Hf$_{3}$In$_{2}$ [R-3m, rhombohedral] (under 2 GPa pressure) was studied in DFT (LDA), where its average volume per atom equals 20.2 Å³/atom.
Ca$_{8}$Te$_{3}$SeH$_{8}$ [C2/m, monoclinic] was studied in SevenNet-0 (machine-learned potential), where its average volume per atom equals 18.5 Å³/atom.
ScPd$_{6}$Si$_{2}$ [P-62m, hexagonal] was studied in DFT (PBEsol), where its average volume per atom equals 14.6 Å³/atom.
CuNiO2 [Pmmm] (+1% uniaxial strain along [010]) was studied in PET-OMat-S (machine-learned potential), where its average volume per atom equals 10.9 Å³/atom.
thiourea (CH$_{4}$N$_{2}$S) [Pnma, orthorhombic] was studied in rVV10, where its average volume per atom equals 10.5 Å³/atom. Measurements on it find a volume of 11.27 Å³/atom (diffraction).
AgNiS$_{2}$ [P6$_{3}$/mmc, hexagonal] (+2.25% (0001) biaxial strain) was studied in DFT (PBEsol), where its average volume per atom equals 17.5 Å³/atom.
LiNbO3-type zinc metagermanate (under 3 GPa pressure) was studied in DFT (PBEsol), where its average volume per atom equals 9.4 Å³/atom.
Within PET-OMat-S (machine-learned potential), YBiTe [P4/nmm, tetragonal] is found to have an average volume per atom of 30.3 Å³/atom.